cubic palladium diselenide; DFT-LDA; near-Fermi-level density of states (DOS, window half-width ≈ 0.4 eV) 0.561 states/eV per atom
Ba2TiTaO6 in P4/mmm, No. 123; GGA-PBE; formation energy per atom -3.05 eV per atom
Hf2Sn2S7Te in Cm, No. 8, external pressure of 2 GPa; HSE; computed minimum direct band gap 0.557 eV
In5PAs4 in I-4m2, No. 119, biaxially strained by +3% in the (001) plane; GGA-PBE; volume 29.7 A^3/atom
MgZn2O3 in P3m1, No. 156; DFT-LDA; c33 242.1 GPa; c44 37.04 GPa
Zn4S3Se in P3m1, No. 156; HSE06@PBE; computed minimum direct band gap 2.483 eV
ScAlN2 in Pna2_1, No. 33, biaxially strained by -0.75% in the (100) plane; GGA-PBEsol (remark: doubtful); cell parameter along the c axis 4.753 Å
GeSSe in Cc, No. 9, -2% strain applied along the [001] axis; PW91; computed electronic band gap 1.94 eV
GeSb2S4, two-dimensional crystal; DFT-LDA (remark: without LO-TO splitting); maximum zone-center phonon frequency (no LO-TO splitting) 296 1/cm
PtIrSi2 in Pmn2_1, No. 31; TPSS (remark: doubtful: it includes the strain energy of another functional's geometry); formation energy per atom -0.71 eV per atom
BiSbSTe2, two-dimensional crystal; GGA-PBE; unit-cell edge length a 4.238 Å; average nearest-neighbor distance 2.951 Å; vertical height h between the lowest and highest atoms 7.244 Å
α-quartz beryllium fluoride in P3_121, No. 152; PET-MAD-S 1.6 (machine-learned potential); volume 11.0 A^3/atom; vs expt.: volume 11.21 Å³/atom (100 K, diffraction)
GaBNAs in P-6m2, No. 187, -1% strain applied along the [11-20] axis; DFT-LDA; strain energy 1.713 meV atom⁻¹; stress along the uniaxial loading direction (positive for tension) -3.556 GPa
AlBN2 in R3m, No. 160, biaxially strained by +1% in the (0001) plane; PBE0@PBE; computed electronic band gap 5.14 eV
RuAl2 in P-3m1, No. 164; GGA-PBEsol; formation energy per atom -0.28 eV per atom
MoWS2Te2 in P-6m2, +0.75% biaxial strain in the (0001) plane; PBE+D3(BJ); volume 20.7 A^3/atom